Calculated properties

crystal & space group & system & lab value & functional & result \\
\hline
Pb$_{5}$STe$_{2}$Se$_{2}$ & Imm2 & +0.5% uniaxial strain along [010] & - & HSE & calculated smallest direct gap 0.797 eV \\
C$_{7}$H$_{4}$F$_{2}$Se & P2$_{1}$/m & - & - & HSE06+D3(BJ) & calculated smallest direct gap 2.120 eV \\
Al$_{5}$As$_{4}$Sb & Imm2 & - & - & HSE & calculated smallest direct gap 1.540 eV \\
Pb$_{4}$ZnS$_{3}$Se$_{2}$ & I4/mmm & - & - & HSE & calculated smallest direct gap 1.614 eV \\
MgZn2WN4 & I-42m & - & - & WC & calculated smallest direct gap 2.303 eV \\
BiScO$_{4}$ & Cmmm & +1% biaxial strain in the (010) plane, other dimensions held & - & evGW0@r²SCAN & calculated smallest direct gap 1.835 eV; median energy of the optical transitions 8.026 eV \\
Zr2SnSe6 & P-31m & - & - & HSE12 & calculated smallest direct gap 1.083 eV \\
CuBS2 & P21 & +1.5% uniaxial strain along [001] & CuBS2 (I-42d): optical gap = 3.61 eV (at an unstated temperature, by diffuse reflectance, on a powder) & DD-RSH-CAM & calculated smallest direct gap 2.645 eV \\